HSE06 predicts that cubic W$_3$Ge in Pm$\bar{3}$n has a volume of 15.2 Å³ per atom.
EAM (force field) predicts that monoclinic Au$_9$CuAg$_2$ in C2/m ((100) in-plane biaxial strain of +1.5%) has a volume of 16.7 Å³ per atom.
PBEsol predicts that tetragonal Al$_3$Nb$_4$ in I4/mmm ((001) in-plane biaxial strain of -1.5%) has a volume of 16.8 Å³ per atom.
r2SCAN predicts that monoclinic In$_2$Sr$_2$O$_2$S$_3$ in C2/m has a volume of 21.2 Å³ per atom.
MACE-MPA-0 (machine-learned potential) predicts that tetragonal YLaBa$_8$O$_{10}$ in P4 has a volume of 21.6 Å³ per atom.
PBEsol gives MnFeCo2Pt6 in P21/m (remark: not the ground state) a volume of 13.8 Å³ per atom.
PBEsol predicts that trigonal Al$_3$ScB$_2$N$_6$ in P3m1 (at 10 GPa) has a volume of 9.1 Å³ per atom.
PET-OMat-S (machine-learned potential) predicts that trigonal Co$_6$USc$_3$Ge$_2$ in P3m1 has a volume of 14.3 Å³ per atom.
PBEsol predicts that Ag2CdSnSTe3 in Cm (Cm order with 50% unlike pairs) has a volume of 30.3 Å³ per atom.
rVV10 gives monoclinic Pd$_2$HfSe$_6$ in C2/m ((010) in-plane biaxial strain of +2%) a volume of 24.7 Å³ per atom.
PET-MAD-S 1.6 (machine-learned potential) predicts that BaAu2Al2 in P4/nmm (at 1 GPa) has a volume of 22.4 Å³ per atom.
PET-OMAD-S (machine-learned potential) gives trigonal Cd$_2$PbSeTe$_2$ in P3m1 (at 2 GPa) a volume of 33.7 Å³ per atom.
PET-MAD-S 1.6 (machine-learned potential) gives γ-trititanium pentoxide (uniaxial strain ∥ [100]: -2.4%) a volume of 10.5 Å³ per atom. Experimentally, unstrained Ti3O5 (C2/c) has a volume of 10.68 Å³/atom (300 K, diffraction).
r2SCAN predicts that monoclinic Pt$_4$WMo in C2/m ((100) in-plane biaxial strain of -1.6%) has a volume of 14.9 Å³ per atom.
rVV10 predicts that SiH2ClI in Pna21 has a volume of 23.0 Å³ per atom.
PET-MAD-S 1.6 (machine-learned potential) gives monoclinic Ca$_5$SrTe$_6$ in C2/m a volume of 33.3 Å³ per atom.
PET-MAD-S 1.6 (machine-learned potential) gives tetragonal CdAgSeF in P4/nmm a volume of 17.6 Å³ per atom.
r2SCAN gives monoclinic Ga$_2$Ru$_8$TaZr$_5$ in P2/m ((100) in-plane biaxial strain of +1.6%) a volume of 16.4 Å³ per atom.
SevenNet-l3i5 (machine-learned potential) predicts that tetragonal Ni$_3$IrY$_4$ in I4/mmm has a volume of 19.8 Å³ per atom.
rev-vdW-DF2 gives monoclinic H$_2$MnO$_2$ in C2/m ((001) in-plane biaxial strain of -2%) a volume of 8.6 Å³ per atom. In the lab, unstrained H2MnO2 (P-3m1) shows a volume of 8.20 Å³/atom (300 K, diffraction).
SevenNet-l3i5 (machine-learned potential) gives orthorhombic Al$_3$Ni$_3$RuTi in Amm2 (uniaxial strain ∥ [100]: -0.8%) a volume of 12.9 Å³ per atom.
MACE-MPA-0 (machine-learned potential) gives monoclinic AlGa$_2$BiN$_4$ in C2 a volume of 13.3 Å³ per atom.
rev-vdW-DF2 predicts that MoGeO2 in P3m1 has a volume of 12.2 Å³ per atom.
MACE-MPA-0 (machine-learned potential) predicts that tetragonal Hf$_2$Ge in I4/mcm (uniaxial strain ∥ [110]: -1.5%) has a volume of 19.2 Å³ per atom.